First-principles data

DFT-PBEsol predicts that NbPt2 in Immm has a D(E) averaged from about 0.2 eV below to about 0.2 eV above EF of 0.531 states/eV per atom, a Fermi velocity averaged over the Fermi surface of 6.277 10⁵ m/s, an intraband plasma frequency ωp (isotropic average) of 6.273 eV and a ⟨ρλ⟩ (orientational average) of 8.768 10⁻¹⁶ Ω m².
HISS gives TaAs2 in P6422 (remark: without LO-TO splitting) a highest-frequency Γ mode without LO–TO splitting of 216 cm⁻¹. When TaAs2 (monoclinic, C2/m) is measured, the highest zone-centre phonon is 286.3 cm⁻¹ (single crystal, 10 K, polarized Raman scattering).